First-principles data

According to DFT (r2SCAN), CaCd2As2 [P-3m1, trigonal] (elements: Ca and Cd) has a lowest E_f(Ca_Cd + Cd_Ca) of 1.62 eV.

According to DFT (r2SCAN), MnCoGe4 [I4/m, tetragonal] has a crystal density of 7.40 g/cm^3, a decomposition energy (negative if stable) of 163 meV/atom, an energy of cohesion of 3.87 eV per atom and a DOS at the Fermi level of 0.23 per eV per atom.

At the DFT (r2SCAN) level, La3IrSi6O18 [P3] shows a volume per atom of 13.8 Å³/atom.

According to DFT (r2SCAN), MnFe6Ge [Fm-3m, cubic] has a bulk modulus B0 of 133 GPa.

According to DFT (r2SCAN), As at infinite dilution in ordered Hf1.5Zr0.5C [R-3m, rhombohedral] has a heat of solution of arsenic on the carbon sublattice of -0.87 eV, a heat of solution of arsenic on the carbon sublattice at the solubility limit of 2.44 eV and an As_C defect relaxation volume ΔV_rel of 12.5 Å3.

At the DFT (r2SCAN) level, EuAuHg2 [Cmcm, orthorhombic] shows an enthalpy of formation of -0.55 eV per atom.

At the the study of a defect in HSE06 (with r²SCAN's lattice and size correction) level, the P_Ga defect in ordered Ga1.5Al0.5O3 [P-1, triclinic] shows an EC − ED (HSE06) of 0.21 eV and a HSE06 trap depth of the deepest defect level, relative to the nearest band edge of 0.21 eV.

At the DFT (r2SCAN) level, ScHf4N5 [I4/m, tetragonal] (remark: 100% if the elements aren't told apart) shows a dominant facet family's share of the equilibrium crystal shape (ECS) area of 67 %.

According to DFT (r2SCAN), NiAs-type MnSb [P63/mmc] has a volume per atom of 21.6 Å³/atom. When MnSb (P63/mmc) is measured, the volume is 21.42 Å³/atom (diffraction).

At the DFT (r2SCAN) level, Sc2Ga [P6_3/mmc, hexagonal] (spin-restricted) shows an enthalpy of formation of -0.53 eV per atom.

According to a hybrid's calculation of manganese's light (HSE06 ΔSCF on r²SCAN+U's structure, scaled to measurement), Mg6GeO8 [Fm-3m, cubic] has an emission energy Eem of Mn²⁺ of 1.653 eV.

According to hybrid DFT (HSE06), BaV4O8 [C2/m, monoclinic] (remark: the magnetic order is undecided) has a net spin moment of 0.46 μB/atom.

According to hybrid DFT (HSE06), TaMo2O6 [P4_2/mnm, tetragonal] (spin-restricted) has a volume per atom of 11.3 Å³/atom.

According to r²SCAN+rVV10, beta-NiZn [Pm-3m, cubic] has a crystal density of 9.01 g/cm^3, an energy of cohesion of 3.54 eV per atom and a DOS at the Fermi level of 0.393 per eV per atom.

At the r²SCAN+rVV10 level, NaBa8Ag7Te8F8 [I-4m2, tetragonal] shows a crystal density of 6.38 g/cm^3, a decomposition energy (negative if stable) of 4 meV/atom and an energy of cohesion of 4.36 eV per atom.

At the DFT (r2SCAN) level, D019 Mg0.75Cd0.25 shows a net spin moment of 0.00 μB/atom.

At the RPBE level, the (110) surface of MnGe [P213] shows a hydrogen adsorption energy calculated with the RPBE functional of -0.12 eV, a nitrogen adsorption energy calculated with the RPBE functional of -0.32 eV and a RPBE adsorption energy difference E_ads(H) − E_ads(N) of 0.20 eV.

At the r²SCAN+rVV10 level, AgMg2InTe4 [I-42m, tetragonal] shows a crystal density of 4.83 g/cm^3, a decomposition energy (negative if stable) of 9 meV/atom and an energy of cohesion of 3.09 eV per atom.

At the DFT (r2SCAN) level, a (001) slab of Sc2Hf4SnSb [Amm2, orthorhombic] shows a surface energy per unit area of 0.86 J m⁻².

According to HSEsol, Eu2Si [Pnma, orthorhombic] has a volume per atom of 30.0 Å³/atom. In the lab, it shows a volume of 30.87 Å³/atom (diffraction).

According to DFT (PBEsol), TiMoAl6 [P4/mmm] has an enthalpy of formation of -0.35 eV per atom.

According to r²SCAN+rVV10, the V_Te^0 defect in ordered Mg0.25Cd0.25Zn0.5Te [I-42m, tetragonal] (Te-rich regime) has an E_form of 3.13 eV.

According to DFT (r2SCAN), Ru4Rh3 [P-3m1, trigonal] has a calculated Eg of 0.00 eV.

According to r²SCAN+rVV10, a (114) slab of ZrTi2Ga5 [I4/mmm, tetragonal] has a surface energy per unit area of 1.70 J m⁻².